| formula | symmetry | system | functional | remark | result | experiment |
|---|---|---|---|---|---|---|
| monoclinic NiP2 | C2/c | holes | r2SCAN+SOC | The undoped crystal's own electrons and holes change the coefficient by 10 μV/K or more up to 10¹⁹ per cm³ at 600 K and up to 10²⁰ at 900 K, and the second set's often at heavier doping and lower temperature too. Those values, of which some even have their sign reversed, hang on the gap, and on giving electrons and holes the same relaxation time. r2SCAN usually makes a gap too narrow | thermoelectric power at 300 K and a carrier density of 1e+18 cm⁻³ 667 uV/K; thermoelectric power at 300 K and a carrier density of 1e+19 cm⁻³ 469 uV/K; thermoelectric power at 300 K and a carrier density of 1e+20 cm⁻³ 274 uV/K; thermoelectric power at 300 K and a carrier density of 1e+21 cm⁻³ 105 uV/K | - |
| BaBiO(BO3) | Pnma | - | r2SCAN | - | average linear thermal expansion coefficient at 300 K 16.2 ppm/°C; fully quasi-harmonic thermal expansion coefficient at 300 K 18.4 ppm/°C; mode-averaged Grüneisen parameter ⟨γ⟩ at T = 300 K 1.22; thermal pressure coefficient γ_V at 300 K 2.4 MPa/K; ZPE-induced relative change in equilibrium volume 0.68 % of volume; mean atomic volume V_at (T = 300 K) 15.73 A^3/atom | BaBiO(BO3) (phase not stated): linear thermal expansion coefficient = 11 10⁻⁶/K (polycrystal, crystallized glass sample) |
| SeS | C2 | - | r2SCAN and r2SCAN+rVV10 | signs depend on the cell's orientation | Pockels tensor component r61 (electronic part) 3.43 pm/V; Pockels tensor component r12 (electronic part) 3.46 pm/V; Pockels tensor component r63 (electronic part) 3.33 pm/V; Pockels tensor component r41 (electronic part) 1.78 pm/V; Pockels tensor component r22 (electronic part) 1.05 pm/V; Pockels tensor component r52 (electronic part) 1.88 pm/V | - |
| Nb2Ti2Y4O15 | Imm2 | - | r2SCAN | - | NLO coefficient d_powder 6.03 pm/V; maximum second-order NLO coefficient d for co-polarized fundamental and SH waves 10.2 pm/V; nonlinear optical Miller delta δ_M 0.068 pm/V | - |
| MoN | P63/mmc | at 600 K | r2SCAN | metallic, and in good metals electrons carry most of the heat; by r2SCAN, their part is 39 W/(m K) at 300 K; the lattice part leaves out scattering by electrons, so may be too high | lattice thermal conductivity κ_L in the a direction 13 W/m·K; b-axis lattice thermal conductivity 13 W/m·K; κ_L along c 9.6 W/m·K | - |
| Sc4BCl6 | Pbam | temperature: 600 K | r2SCAN | - | phonon frequency at 50% of cumulative κ_lat (grain size 100 nm) 79 cm-1; phonon frequency at 90% of cumulative κ_lat (grain size 100 nm) 183 cm-1 | - |
| IrGeP | Pmn21 | - | HSE06+SOC | - | relaxation-time-normalized electrical conductivity of the undoped crystal at 300 K 0.00022 ×10¹⁸ per Ω m s; relaxation-time-normalized electrical conductivity of the undoped crystal at 600 K 0.055 ×10¹⁸ per Ω m s; relaxation-time-normalized electrical conductivity of the undoped crystal at 900 K 0.53 ×10¹⁸ per Ω m s | - |
| BaCa(CO3)2 | P21/m | - | r2SCAN | - | heat capacity per unit mass at constant volume and 298 K 0.545 J/(g K) | - |
| CuScZrSe4 | Imma | - | r2SCAN+SOC | The undoped crystal's own electrons and holes change the coefficient by 10 μV/K or more up to 10¹⁹ per cm³ at 300 K, up to 10²⁰ at 600 K and up to 10²⁰ at 900 K, and the second set's often at heavier doping and lower temperature too. Those values, of which some even have their sign reversed, hang on the overlap, and on giving electrons and holes the same relaxation time. r2SCAN can close a real gap. HSE06 gives these bands a gap of 0.31 eV | undoped electrical conductivity over relaxation time along the c axis at 300 K 1.4 ×10¹⁸ per Ω m s; undoped electrical conductivity over relaxation time along the c axis at 600 K 3.0 ×10¹⁸ per Ω m s; undoped electrical conductivity over relaxation time along the c axis at 900 K 5.0 ×10¹⁸ per Ω m s | - |
| YHfF7 | P21 | holes | r2SCAN+SOC | The holes are so heavy that they may hop rather than move in bands, which the calculation assumes | thermoelectric power at 600 K and a carrier density of 1e+18 cm⁻³ 803 uV/K; thermoelectric power at 600 K and a carrier density of 1e+19 cm⁻³ 604 uV/K; thermoelectric power at 600 K and a carrier density of 1e+20 cm⁻³ 406 uV/K; thermoelectric power at 600 K and a carrier density of 1e+21 cm⁻³ 205 uV/K | - |
| NiC2N4H2 | Pnnm | - | r2SCAN | - | mean on-site force constant Φ_ii of Ni 179 N/m; mean on-site force constant Φ_ii of C 927 N/m; mean on-site force constant Φ_ii of N 625 N/m; mean on-site force constant Φ_ii of H 256 N/m | - |
| ilmenite-type SnMnO3 | - | temperature: 600 K | r2SCAN+U | - | phonon frequency at 50% of cumulative κ_lat (grain size 100 nm) 79 cm-1; phonon frequency at 90% of cumulative κ_lat (grain size 100 nm) 215 cm-1 | - |
| SiPN3 | Cc | temperature: 600 K | r2SCAN | - | frequency at 50% cumulative lattice thermal conductivity 118 cm-1; frequency at 90% cumulative lattice thermal conductivity 270 cm-1 | - |
| BaZnTiSe4 | P4/nbm | holes | HSE06+SOC | - | thermoelectric power at 300 K and a carrier density of 1e+18 cm⁻³ 544 uV/K; thermoelectric power at 300 K and a carrier density of 1e+19 cm⁻³ 347 uV/K; thermoelectric power at 300 K and a carrier density of 1e+20 cm⁻³ 163 uV/K; thermoelectric power at 300 K and a carrier density of 1e+21 cm⁻³ 45 uV/K | - |
| Co3Ni2O8 | P-1 | - | r2SCAN+U | - | shortest Co–O distance 1.79 Å; shortest Ni–O distance 1.93 Å | - |
| KYB4H16 | Cmcm | electron transport | HSE06+SOC | - | thermoelectric power at 900 K and a carrier density of 1e+18 cm⁻³ -715 uV/K; thermoelectric power at 900 K and a carrier density of 1e+19 cm⁻³ -517 uV/K; thermoelectric power at 900 K and a carrier density of 1e+20 cm⁻³ -320 uV/K; thermoelectric power at 900 K and a carrier density of 1e+21 cm⁻³ -131 uV/K | - |
| tetragonal WCaSr2O6 | - | electron transport | HSE06+SOC | - | maximum S²σ/τ at 300 K 14 ×10¹⁰ W/(m K² s); maximum S²σ/τ at 600 K 38 ×10¹⁰ W/(m K² s); maximum S²σ/τ at 900 K 53 ×10¹⁰ W/(m K² s) | - |
| Ag2VO2(AsO4) | P-1 | electrons | r2SCAN+SOC | - | maximum S²σ/τ at 300 K 15 ×10¹⁰ W/(m K² s); maximum S²σ/τ at 600 K 22 ×10¹⁰ W/(m K² s); maximum S²σ/τ at 900 K 26 ×10¹⁰ W/(m K² s) | - |
| Ga2SiSe | I-42d | temperature: 600 K | r2SCAN | - | cubic anharmonicity of the forces at classical thermal amplitudes as a percentage of the harmonic term 25; 4ph percentage of the scattering rate of heat-carrying modes 17; 100 × κ_C/(κ_P + κ_C) 4 | - |
| In2Te5(I) | Cc | - | r2SCAN+rVV10 | - | dω/dP of the highest-frequency phonon 3.3 cm-1/GPa; mode Grüneisen parameter of the highest-frequency phonon 0.30; minimum phonon Gruneisen parameter with a low-frequency cutoff of 50 cm-1 -0.4; B 18 GPa | - |
| Zn4Pd13La6 | Im-3m | - | r2SCAN | without LO-TO splitting | maximum zone-center phonon frequency (no LO-TO splitting) 190 cm-1 | - |
| sulvanite NbCu3Te4 | - | electron transport | r2SCAN+SOC | The undoped crystal's own electrons and holes change the coefficient by 10 μV/K or more up to 10¹⁸ per cm³ at 900 K, and the second set's often at heavier doping and lower temperature too. Those values hang on the gap, and on giving electrons and holes the same relaxation time. r2SCAN usually makes a gap too narrow. HSE06 gives these bands a gap of 1.41 eV | maximum S²σ/τ at 300 K 14 ×10¹⁰ W/(m K² s); maximum S²σ/τ at 600 K 31 ×10¹⁰ W/(m K² s); maximum S²σ/τ at 900 K 43 ×10¹⁰ W/(m K² s) | - |
| Te2SeO7 | Pmn21 | - | r2SCAN+rVV10 and r2SCAN | - | largest longitudinal component of the piezoelectric stress tensor in any direction 0.71 C m⁻²; longitudinal piezoelectric d constant maximised over direction 10.3 pC/N; largest shear piezoelectric modulus d 13.1 pC/N; abs(d_h) 18.7 pC/N; longitudinal piezoelectric g constant maximised over direction 71.9 mV m/N; highest thickness coupling coefficient k_t² 6.3 % | - |
| NiCO3 | R-3c | - | r2SCAN+U and HSE06 | - | ε_∞ 3.36; ε_ion 3.10; refractive index (RI) 1.83; birefringence 0.232; reflectance R (hν < E_g) 0.087; high-frequency polarizability α_∞ 4.74 Å³ per formula unit | refractive index = 1.696 (powder, at 589 nm, along c, grain immersion in white light) |